LuBO₃ (space group No. 62), P = 3 GPa; HSEsol; calculated electronic band gap 6.56 eV
Cd8S5Se3 (space group Pm), +1% uniaxial strain along [001], other dimensions held; HSE06@PBE; calculated electronic band gap 1.74 eV
CoPt₂Ni (space group No. 65), -1% (010) biaxial strain; DFT-PBE; calculated electronic band gap 0.00 eV
2H-MoTe₂, P = 1 GPa; B3PW91; calculated electronic band gap 1.53 eV; vs lab value: MoTe2 (2H, P63/mmc) at ambient pressure: band gap = 1.0 eV